Calculated properties

Task: estimate the r2SCAN+rVV10 result for KSnBr3 in Cmcm.
Answer: density ρ 4.01 g/cc, E$_{hull}$ (compound itself excluded from the hull) 15 meV atom⁻¹ and E$_{coh}$ 3.06 eV/atom

Q: What does r²SCAN give for zinc blende Ge$_{0.5}$Si$_{0.5}$?
A: The calculated minimum direct band gap is 2.14 eV.

Task: estimate the r²SCAN result for MgNa$_2$S$_4$Si in Pc, #7.
Answer: clamped-ion permittivity ε$_∞$ computed with the r2SCAN functional 3.54

Task: estimate the GGA-PBEsol result for CaCo$_2$Si$_2$ in I4/mmm, #139.
Answer: electrical resistivity of a square nanowire 8 nm wide at 300 K 21.1 μΩ cm

Task: estimate the HSE06+D3 result for C$_2$H in R$\bar{3}$m, #166.
Answer: ΔH$_f$ -0.08 eV/atom

Q: What does r²SCAN give for CsAu(IO3)4 in P1?
A: The net spin moment is 0.00 μ_B/atom.

Task: estimate the r²SCAN result for HgPbY in P$\bar{6}$2m, #189.
Answer: ΔH$_f$ -0.40 eV/atom

Q: What does r2SCAN+rVV10 give for Bi$_4$HgSe$_7$ in C2/m, #12 (remark: without LO-TO splitting)?
A: The ω$_{max}$(Γ) is 215 cm^-1.

Q: What does r2SCAN+rVV10 give for CsTaB6O12 in P-31c?
A: The average volume per atom is 12.4 Å³/atom.

Task: estimate the r²SCAN result for PtSnTa$_6$ in Pm$\bar{3}$, #200.
Answer: average volume per atom 17.9 Å³/atom

Q: What does r²SCAN give for BeNa$_2$P$_2$Zn in Ibam, #72 (remark: without LO-TO splitting)?
A: The ω$_{max}$(Γ) is 485 cm^-1.

Q: What does G0W0 with the Bethe-Salpeter equation (from r2SCAN) give for rock salt HRb in Fm$\bar{3}$m, #225?
A: The calculated optical bandgap at the G0W0/BSE level is 4.72 eV, the G0W0-BSE energy of the first direct exciton is 4.72 eV and the calculated electron–hole binding energy counted in the optical gap E$_{opt}$ is 0.82 eV.
Measurements on HRb (Fm-3m) find an optical gap of 4.91 eV (at an unstated temperature, by optical transmission).

Task: estimate the r2SCAN, from the optical spectrum result for Au$_3$Ba$_2$Na in P$\bar{3}$m1, #164.
Answer: ω$_p$,intra 3.94 eV

Q: What does r²SCAN give for P$_2$SiW$_3$ in Amm2, #38 (wavelength: 633, thickness: 10)?
A: The lowest principal plasma energy is 4.74 eV, the power reflection coefficient at 633 nm is 45 %, the Q$_{LSP}$ (−ε′/ε″) at 633 nm is 0.00, the color coordinate L* is 72, the a* (+ red, − green) is -1 and the CIELAB b* is 6.

Q: What does time-dependent LDA give for Li$_2$MgS$_4$Si in Pmn2$_1$, #31?
A: The energy of the dominant peak in the electron energy-loss spectrum from time-dependent DFT is 17.6 eV.

Q: What does r²SCAN give for As$_3$BrZn$_2$ in C2/c, #15?
A: The average electron effective mass is 0.31 mₑ.

Task: estimate the r2SCAN+rVV10 result for Mo$_2$O$_8$Zr in C2/m, #12.
Answer: conduction-band density of states effective mass 1.29 mₑ, minimum directional electron effective mass 0.66 mₑ, electron effective mass in the heaviest direction 3.53 mₑ, splitting between the lowest and next conduction bands at the conduction band minimum 0.53 eV, hole DOS mass 4.35 mₑ and m$_h$* along the lightest direction 1.90 mₑ

Q: What does r²SCAN give for KCO in I4/mmm?
A: The net spin moment is 0.00 μ_B/atom.

Task: estimate the GGA-PBEsol result for ScTe in P63/mmc.
Answer: electrical resistivity anisotropy ratio (max/min) 2.01, phonon-limited electrical resistivity at 300 K in the lowest-resistivity direction 54.16 μΩ cm, electrical resistivity of a square nanowire 8 nm wide at 300 K 80.2 μΩ cm, Drude scattering time τ at 300 K 14.2 fs, unscreened plasma energy ħω_p calculated with the PBEsol functional 2.30 eV and ρ$_{ph}$(77 K) from Ziman's resistivity formula 10.94 μΩ cm

Q: What does r²SCAN give for MoB2 in P63/mmc?
A: The density ρ is 6.83 g/cc, the E$_{coh}$ is 6.33 eV/atom and the electronic DOS g(E$_F$) is 0.164 per eV per atom.
When MoB2 (AlB2 type, P6/mmm) is measured, the density is 7.78 g/cm³ (X-ray density). When MoB2 (phase not stated) is measured, the cohesive energy is 446.1 kcal/mol (derived from the formation enthalpy).

Task: estimate the GW (G0W0 from r2SCAN) result for BiLiTe$_2$ in Fdd2, #43 (start: r²SCAN).
Answer: calculated bandgap 0.98 eV

Q: What does r2SCAN+rVV10, averaged at 300 K give for HfZrSeS5 in Pm?
A: The average hole effective mass is 1.48 mₑ.

Q: What does r²SCAN give for orthorhombic BaNiO2 in Cmcm?
A: The calculated minimum direct band gap is 0.85 eV.

Task: estimate the r²SCAN result for Y3Ga2As2 in R-3m.
Answer: net spin moment 0.00 μ_B/atom

Q: What does r²SCAN give for NaLaIrH6 in F-43m?
A: The ΔH$_f$ is -0.57 eV/atom.

Task: estimate the r²SCAN result for CuHf$_4$Si$_4$ in C2/m, #12.
Answer: width of the hyperbolic energy window 0.00 eV, chroma C* 2, color coordinate L* 75, a* (+ red, − green) 0.00, CIELAB b* 2 and lowest principal plasma energy 3.19 eV

Q: What does r²SCAN give for Al$_5$LiNi$_2$ in I4/mmm, #139?
A: The average volume per atom is 13.9 Å³/atom.

Task: estimate the HSE06 result for Nd2Zr2O7 in Fd-3m (remark: 4f levels left out).
Answer: calculated minimum direct band gap 5.17 eV

Task: estimate the r2SCAN+rVV10 result for Li2ThN2 in P-3m1.
Answer: m$_h$* along the heaviest direction 0.91 mₑ, splitting between the top two valence bands at the VBM 1.12 eV, minimum CB to CB+1 separation ΔE$_{min}$ around the CBM 1.49 eV, minimum VB1–VB2 splitting over states near the VBM 0.78 eV, energy separation between the CBM and the opposite-spin conduction band edge 0.00 eV and magnitude of the exchange splitting of the valence band edge 0.00 eV

Task: estimate the r2SCAN+rVV10 result for BiCsSn in P$\bar{6}$m2, #187.
Answer: net spin moment 0.00 μ_B/atom

Task: estimate the r2SCAN+rVV10, for the best-conducting or the mean polarisation result for BaCuSi in P6$_3$/mmc, #194 (remark: above a zero of ε1 at 0.89 eV that is too damped to count).
Answer: lowest plasmon energy for the electric field along the most conductive direction or averaged over directions 2.75 eV

Task: estimate the r2SCAN with independent particles and G0W0's gap, at long wavelengths result for AsKMoO$_6$ in P312, #149 (gap: G0W0, wavelength: 589, thickness: 500).
Answer: static refractive index in the independent-particle approximation 1.97 and long-wavelength birefringence in the independent-particle approximation 0.187